According to PET-OMat-S (machine-learned potential), Ga3NPAs (P3m1) has a stiffness matrix element C44 of 41.32 GPa, a Poisson's ratio from the Hill-averaged bulk and shear moduli of 0.277, a theoretical Vickers hardness (Hv, empirical model) of 6.339 GPa, a longitudinal acoustic velocity (polycrystalline average) of 5.277 km/s, an isotropic aggregate VS of 2.930 km/s and a Debye temperature from elastic constants of 366.5 K.

At the PBE+D3(BJ) level, 1T-niobium(IV) telluride (P-3m1) shows a cell volume per atom of 25 Å^3/atom. As measured, NbTe2 (C2/m) has a volume of 26.20 Å³/atom (diffraction).

According to GGA-PBE, inverse spinel magnesium gallium oxide (Imma) (uniaxial strain ∥ [010]: -0.8%) (remark: doubtful) has a hole effective mass mh* harmonically averaged over directions of 0.860 m0.

At the rVV10 level, GeScGaS4 (R3m) (constrained to the GeScSbS4 lattice) shows a DOS within ~0.2 eV of EF of 0.223 states/eV per atom.

At the PET-MAD-S 1.6 (machine-learned potential) level, ScCu2 (I4/mmm) (-1.6% biaxial strain in the (001) plane) shows a cell volume per atom of 15 Å^3/atom.

At the DFT-LDA level, B33 ZrNi (Cmcm) (at 15 GPa) shows a DOS within ~0.2 eV of EF of 0.700 states/eV per atom and a mean Fermi velocity ⟨vF⟩ of 3.122 10⁵ m/s.

At the PBE+D3(BJ) level, AuCd (P63/mmc) (constrained to the AuSn lattice) shows a DOS within ~0.2 eV of EF of 0.273 states/eV per atom and a mean Fermi velocity ⟨vF⟩ of 10.92 10⁵ m/s.

According to AM05, Li3SbS4 (lithium tetrathioantimonate) (I-43m) has a me* of 1.01 m0.

According to PET-OMat-S (machine-learned potential), GaY2BN4 (Cm) has a ΔEf of -0.9 eV/atom.

According to DFT-LDA, PtSTe (P-6m2) (remark: doubtful: it includes the strain energy of another functional's geometry) has a ΔEf of 0.0 eV/atom.

At the GGA-PBEsol level, hexagonal close-packed elemental ruthenium (ε_biax = +2.25% in the (10-10) plane) shows a computed VBM–CBM gap of 0.0 eV. When unstrained Ru (P63/mmc) is measured, the band gap is 0 eV (a metal, no gap).

At the GGA-PBEsol level, ZrTi3Si3Ge (Pm) (+1.6% biaxial strain in the (001) plane) shows a longest Zr bond length in the first coordination shell of 2.917 Å and a strain perpendicular to the (001) plane of -1.351 %.

At the HSE06@PBE level, Cs2Pb2Br5I (Cmmm) (+1.6% biaxial strain in the (010) plane, other dimensions held) shows a computed minimum direct band gap of 2.136 eV.

At the GGA-PBE level, Zn4GeSiO8 (P3m1) shows a hole effective mass mh* harmonically averaged over directions of 1.396 m0.

At the GGA-PBEsol level, Cd3TeS2 (Cmc21) (uniaxial strain ∥ [100]: +1.2%) shows a strain energy of 0.494 meV/atom and a uniaxial stress σ (positive in tension) of 0.546 GPa.

According to GW (G0W0@PBE), NaBiTi2O6 (BNT) (P4mm) (under 4 GPa) has a computed VBM–CBM gap of 3.9 eV. Experiment gives Bi0.5Na0.5TiO3 (rhombohedral perovskite, R3c) at ambient pressure a band gap of 3.3 eV.

According to GGA-PBEsol, In3GaAl2N6 (P3m1) (ε_biax = -2.4% in the (11-20) plane) has a me* of 0.13 m0.

According to DFT-LDA, alpha-platinic oxide (P-3m1) has a cell volume per atom of 11 Å^3/atom.

According to MACE-MPA-0 (machine-learned potential), Pd4VSi (Pmmn) (remark: not the ground state) has a ΔEf of -0.3 eV/atom.

At the GGA-PBE level, Sc4Rh3Pd6Ni3 (P-6m2) shows a largest on-site spin moment of 0.000 μB.

According to GGA-PBE, IrPtSi2 (P21/m) (ε_biax = -2.4% in the (001) plane) has a cell volume per atom of 15 Å^3/atom.

According to r²SCAN, 6H-SiC (P63mc) (started as P63mc (form 1)) has a ΔEf of -0.4 eV/atom. In experiments on SiC (P63mc), the formation enthalpy is -65.2 kJ/mol (6H, 298 K).

At the DFT-LDA level, ordered AgCl0.5I0.5 (Amm2) (remark: doubtful: it relaxed to a cell whose proportions differ from the given one's by over 8%) shows a DOS within ~0.2 eV of EF of 0.012 states/eV per atom.

At the DFT-LDA level, HfSi5C6 (P3m1) shows a me* of 0.93 m0.